With DFT (PBEsol), we obtain for the (11-20) surface of InGaN2 (P3m1) (6.7 Å film) a surface energy of 1.4 J/m2.
Calculations on the (010) face of hafnium tantalum niobium carbide HfTa<sub>2</sub>Nb<sub>2</sub>C<sub>5</sub> (Cm) (4.5 Å film) with DFT (PBEsol) yield a ⟨d<sub>NN</sub>⟩ of 2.146 angstrom, a slab thickness between the outermost nuclei of 2.297 angstrom and a smallest interatomic separation of 2.107 angstrom.
With DFT (PBE), we obtain for C substituting for N (site 1 of 8) in GeSi5N8 (Pm) (6.25% C) a calculated largest gap near E<sub>F</sub> of 2.106 eV and a calculated energy gap between occupied and unoccupied states of 0.415 eV.
Calculations on Na2PtH4 (I4/mmm) with DFT (PBEsol) (remark: doubtful) yield a harmonic mean of the directional hole effective masses of 2.168 mₑ.
Calculations on a 2D form of SnGeS<sub>3</sub> (P2<sub>1</sub>/c) (1 layer) with rev-vdW-DF2 yield an E<sub>vac</sub> − E<sub>CBM</sub> of 4.0 eV.
Calculations on the aluminum tin oxide Al<sub>2</sub>SnO<sub>5</sub> (Cmcm) with DFT (PBEsol) yield a m<sub>e</sub>* of 0.38 mₑ.
With DFT (PBEsol), we obtain for Ta at the Zr position in ordered Ba<sub>0.5</sub>Sr<sub>0.5</sub>ZrO<sub>3</sub> (I-42m) (1 in 8) a substitution energy of 2.2 eV.
Calculations on a (100)-oriented ordered GaSe<sub>0.5</sub>S<sub>0.5</sub> surface (Pmn2<sub>1</sub>) (7.5 Å film) with HSE06@PBE yield an ionization potential (IP) of 6.3 eV.
With DFT (PBE), we obtain for Ga at the Si position (10-fold site) in cobalt nickel silicide CoNiSi<sub>4</sub> (R-3m) (1 in 16) a N(E) within ~0.4 eV of E<sub>F</sub> of 0.219 states/eV per atom.
Calculations on the indium aluminum sulfide InAlS<sub>3</sub> (R32) with PET-MAD-S 1.6+D3(BJ) (machine-learned potential) yield a Hill shear modulus of 40.72 GPa, a Young's modulus E in the Hill approximation of 106.9 GPa, a C11 of 158.0 GPa, a C12 of 76.53 GPa, a C13 of 60.32 GPa and a C33 of 149.4 GPa.
With RPBE, we obtain for Fe3Sn (Fm-3m) a total magnetic moment per atom of 1.6 μB per atom. Experimentally, Fe3Sn (P63/mmc) has a saturation moment per atom of 1.7 μB (single crystal, 2 K, SQUID magnetometry).
Calculations on RhPt<sub>2</sub> intermetallic (P-3m1) (under +1.5% of biaxial strain in the (0001) plane ({111} on the underlying cubic axes)) with DFT (PBEsol) yield a N(E) within ~0.4 eV of E<sub>F</sub> of 1.674 states/eV per atom.
With DFT (PBE), we obtain for neutral antisite S on the Bi sublattice in thallium bismuth sulfide TlBiS<sub>2</sub> (R-3m) (28-atom cell) an average outward displacement of the defect's nearest neighbors of -0.141 angstrom and a max. displacement of host atoms of 0.484 angstrom.
With DFT (PBE), we obtain for ordered Mo<sub>0.25</sub>W<sub>0.75</sub>GeSi (I4mm) (remark: doubtful: it includes the strain energy of another functional's geometry) a ΔE<sub>mix</sub> vs. I4mm WGeSi and I4mm MoGeSi of -0.906 meV/atom.
With DFT (PBEsol), we obtain for a neutral vacant N site in molybdenum nitride MoN (P6<sub>3</sub>/mmc) (32-atom cell, Mo-rich) a ΔE<sub>f</sub> of 0.4 eV.
With r²SCAN+D4, we obtain for a (100)-oriented ordered Mg<sub>0.2</sub>Zn<sub>0.8</sub>S surface (Imm2) (5.7 Å film) an ionization potential (IP) of 6.3 eV.